DFT results

[DFT (PBEsol)] BGaO2S (Ima2): computed band gap = 1.57 eV
[DFT (PBEsol)] CoFePt2Ni4 (Pmmm) (remark: doubtful: it includes the strain energy of another functional's geometry): formation energy = -0.09 eV per atom
[MACE-MPA-0 (machine-learned potential)] Nb2O5 (Pmm2): volume = 13.1 Å³ per atom; vs lab value: Nb2O5 (C2/c): volume = 11.91 Å³/atom (diffraction)
[DFT-LDA] HfNbO6Ti (P3m1): magnetic moment = 0.11 μB per atom
[PET-OMat-S (machine-learned potential)] NiSe (P42/mmc), -3% uniaxial strain along [001]: volume = 18.8 Å³ per atom; vs lab value: unstrained NiSe (P63/mmc): volume = 15.51 Å³/atom (diffraction)
[DFT (PBEsol)] Mg3O4Sn (Cm), on the lattice of Mg3ZnO4: electron effective mass = 1.35 electron masses
[PBE+D3(BJ)] β-N4Sn3 (remark: doubtful: it includes the strain energy of another functional's geometry): formation energy = 0.18 eV per atom
[DFT (PBE)] cubic PbZrO3 (Pm-3m): volume = 14.7 Å³ per atom; vs lab value: PbZrO3 (Pbam): volume = 14.27 Å³/atom (100 K, diffraction)
[rev-vdW-DF2] Sn4C3Ge (P3m1), at 8 GPa: density of states within about 0.2 eV of the Fermi level = 0.231 states/eV per atom
[rSCAN] Pb3S6Sn2Zn (P4mm), at 1 GPa: computed band gap = 0.36 eV
[DFT (PBEsol)] AlN (Fm-3m), at 3 GPa: hole mass (harmonic mean over directions) = 0.583 m_e
[SevenNet-0 (machine-learned potential)] C6Cs2LiMnN6 (Fm-3m): volume = 19.5 Å³ per atom; vs lab value: volume = 18.96 Å³/atom (diffraction)
[vdW-DF-cx] perovskite KO3Ta: volume = 12.7 Å³ per atom; vs lab value: volume = 12.69 Å³/atom (298 K, diffraction)
[r²SCAN+rVV10] O8PbSi2Sn (Pmmm): hole mass (harmonic mean over directions) = 1.487 m_e
[DFT (PBEsol)] NiPd (Pm-3m): volume = 12.7 Å³ per atom
[PET-MAD-S 1.6 (machine-learned potential)] As2Ga3P (P63mc), +0.8% biaxial strain in the (10-10) plane: energy relative to the unstrained cell = 1.424 meV/atom, mean in-plane stress, positive in tension = 1.228 GPa
[r²SCAN+D3(BJ)] ordered GaTe0.25Se0.75 (P3m1): hole mass (harmonic mean over directions) = 0.219 m_e
[PET-OMAD-S (machine-learned potential)] LaNaO2 (R-3m) (remark: without LO-TO splitting): highest zone-center phonon = 472 cm⁻¹
[DFT (PBEsol)] ordered Ga0.25Al0.75S (I-42m), at 5 GPa: change in volume = -10.93 %
[DFT (PBEsol)] AlN3Sc2 (C2/m): electron effective mass = 0.27 electron masses
[DFT (PBE)] AgCsF3 perovskite, +4.5% biaxial strain in the (001) plane: volume = 20.3 Å³ per atom; vs lab value: unstrained AgCsF3 (I4/mcm): volume = 17.94 Å³/atom (diffraction)
[DFT (PBE)] CHf2Si (R-3m), at 2 GPa: volume = 15.5 Å³ per atom
[DFT (PBE)] NbZrSnS6 (P3m1): density of states within about 0.2 eV of the Fermi level = 0.253 states/eV per atom
[r2SCAN meta-GGA] Cl6CsPtRb (F-43m): electron effective mass = 0.82 electron masses